First-principles data

KB3H8 [Cmcm] was studied in DFT (r2SCAN), where its electronic permittivity by r2SCAN equals 2.53. KNa5O3 [I-4m2] was studied in DFT (r2SCAN), where its formation energy equals -1.28 eV/atom. Within PBEsol+DMFT at 600 K, cubic CoO<sub>3</sub>Sr (double counting: following, kelvin: 600) is found to have a magnetic ions' share of the states at the poorer edge of the gap by DMFT, taken as 0 if there is no gap or a wide band sets it of 0.0 %. Ca<sub>8</sub>O<sub>9</sub>Tl<sub>2</sub> [R-3m] was studied in DFT (r2SCAN), where its density equals 4.99 g/cm³, its energy above competing phases equals 28 meV/atom and its cohesive energy equals 5.24 eV/atom. Within DFT (r2SCAN), B<sub>2</sub>Mg<sub>2</sub>Ni<sub>6</sub>PSc [R-3m] is found to have a shear modulus of 85 GPa and a Young's modulus of 218 GPa. Within DFT (PBE), Ru2IrO6 [P42/mnm] is found to have a bulk modulus of 261 GPa. Ni2GeSe4 [P-4m2] was studied in r2SCAN+rVV10, where its density equals 5.63 g/cm³, its energy above competing phases equals 100 meV/atom, its cohesive energy equals 3.78 eV/atom and its states at Fermi level equals 0.36 per eV per atom. Within DFT (r2SCAN), BCaO<sub>5</sub>Ta [C2/c] is found to have a density of 5.86 g/cm³, an energy above competing phases of 89 meV/atom and a cohesive energy of 6.85 eV/atom. LaMgO<sub>6</sub>RuSr [R3] was studied in DFT (r2SCAN), where its net magnetic moment equals 0.00 μB/atom. Within r2SCAN+U, Co<sub>5</sub>Li<sub>3</sub>O<sub>8</sub> [R-3m] (remark: the magnetic order is undecided) is found to have a largest atomic moment of 2.55 μB and a magnetisation of 0.00 T. Within r2SCAN+rVV10, NO<sub>5</sub>RbTi<sub>3</sub> [Immm] is found to have a net magnetic moment of 0.00 μB/atom. Within DFT (r2SCAN), AgF<sub>3</sub>Mn [R-3c] is found to have a largest altermagnetic splitting of 0.03 eV and a lead of the best altermagnetic order over the best other of 13.1 meV per magnetic atom. Within DD-r2SCANH with spin-orbit coupling, HgPdS<sub>2</sub> [C2/m] is found to have an excess of the least direct gap over the band gap by DD-r2SCANH of 0.59 eV. CuTi<sub>2</sub>Zn [Fm-3m] was studied in DFT (r2SCAN), where its volume equals 14.9 Å³/atom. Br<sub>3</sub>CrCs [C2/c] was studied in r2SCAN+U+rVV10, where its largest atomic moment equals 3.55 μB, its magnetisation equals 0.00 T and its lead of parallel spins over the best other order equals -28 meV per magnetic atom. Ba<sub>3</sub>Na<sub>4</sub>O<sub>15</sub>V<sub>4</sub> [R-3m] was studied in r2SCAN+U, where its volume equals 16.8 Å³/atom. Within DFT (r2SCAN), Cu<sub>4</sub>O<sub>13</sub>Re<sub>3</sub> [P-42m] is found to have a volume of 28.4 Å³/atom. Cl<sub>3</sub>CoCs [P6<sub>3</sub>/mmc] was studied in r2SCAN+U, where its net magnetic moment equals 0.00 μB/atom. Within DFT (r2SCAN), Ge<sub>2</sub>U [Cmmm] is found to have a volume of 21.2 Å³/atom. Within r2SCAN+rVV10, GeLi<sub>2</sub>O<sub>5</sub>Tc [P4/nmm] is found to have a formation energy of -1.93 eV/atom. O<sub>5</sub>Ru<sub>2</sub> [C2/c] was studied in r2SCAN+rVV10, where its spin polarisation of a current along its best direction equals 26 %, its largest altermagnetic splitting equals 0.37 eV, its mean altermagnetic splitting equals 0.088 eV and its lead of the best altermagnetic order over the best other equals 1.2 meV per magnetic atom. Within PET-MAD, by classical dynamics, N<sub>3</sub>PW [C2/c] (element: N, temperature: 1200, vacancies: 2) (remark: an upper limit) is found to have a log10 of N's tracer diffusion coefficient (or its upper limit) at 1200 K with 2% of its sites empty, in dynamics under a universal potential of -8.04 cm²/s. B<sub>6</sub>Fe<sub>4</sub>O<sub>13</sub> [P6<sub>3</sub>mc] was studied in r2SCAN+U, where its density equals 4.12 g/cm³ and its energy above competing phases equals 169 meV/atom. Within r2SCAN+rVV10, Rb2Ag3InTe4 [P42/mcm] is found to have a bulk modulus of 26 GPa. As<sub>2</sub>CuKMn<sub>2</sub> [I4<sub>1</sub>md] was studied in DFT (r2SCAN), where its formation energy equals -0.46 eV/atom. Within DFT (r2SCAN), Fe<sub>2</sub>Ge<sub>2</sub>Lu [I4/mmm] is found to have a net magnetic moment of 1.05 μB/atom. Within r2SCANh, Na2SrTiO4 [I-42m] is found to have a volume of 14.0 Å³/atom. Na<sub>2</sub>Pb<sub>6</sub>Rh<sub>9</sub>Tl<sub>2</sub> [P6/mmm] was studied in DFT (r2SCAN), where its net magnetic moment equals 0.00 μB/atom. Within DFT (PBE), InMnNi<sub>2</sub> [Fm-3m] is found to have a largest atomic moment of 3.54 μB, a magnetisation of 0.89 T, a size of the spin polarisation at Fermi level of 33 % and a lead of parallel spins over the best other order of 52 meV per magnetic atom. Measurements on it find an ordered moment of 3.7 μB (for Mn, 15 K, XMCD) and a saturation moment per atom of 1.1 μB. Within hybrid DFT (HSE06), HfLi<sub>2</sub>N<sub>2</sub> [P-3m1] is found to have a formation energy of -1.25 eV/atom. F<sub>6</sub>Hg<sub>2</sub>Rb [Fm-3m] was studied in DFT (r2SCAN), where its density equals 5.86 g/cm³, its energy above competing phases equals 37 meV/atom, its cohesive energy equals 2.56 eV/atom and its states at Fermi level equals 0.25 per eV per atom. Within r2SCAN+rVV10, CuMgNi<sub>3</sub>O<sub>5</sub> [C2/m] is found to have a volume of 9.2 Å³/atom.